DFT results

## rhombohedral Si3NbC2N2 (space group #160)
AM05 results
density of states within about 0.2 eV of the Fermi level: 0.236 states/eV per atom

## rhombohedral PuPt (space group #166)
PBEsol results
remark: not the ground state
volume: 17.8 Å³ per atom

## monoclinic MgIn2SeSTe2 (space group #7)
HSE06 results
energy relative to the P1 order with 67% unlike pairs: 12.46 meV/atom

## trigonal Ti4TaCrB4 (space group #156)
HSE06 results
calculated band gap: 0.00 eV

## cubic Fe2CoGe (space group #216)
WC results
magnetic moment: 1.25 μB per atom
experiment: saturation moment per atom = 1.25 μB (polycrystal, 5 K, SQUID magnetometry at 5 T)

## hexagonal HfAuGa (space group #189)
MACE-MPA-0 (machine-learned potential) results
bulk modulus: 139 GPa

## tetragonal HfCuSiAs (space group #129), under +1.5% shear between [001] and [100]
HSE06 results
density of states within about 0.2 eV of the Fermi level: 0.102 states/eV per atom

## C6Cl4S4 (space group P21/c), -1.2% uniaxial strain along [001]
r2SCAN+D3(BJ) results
lattice constant a: 9.112 Å
lattice constant b: 3.816 Å
lattice constant c: 16.16 Å
density: 2.041 g/cm³
mean distance to the nearest neighbour: 1.561 Å
shortest distance from S to its first shell of neighbours: 1.744 Å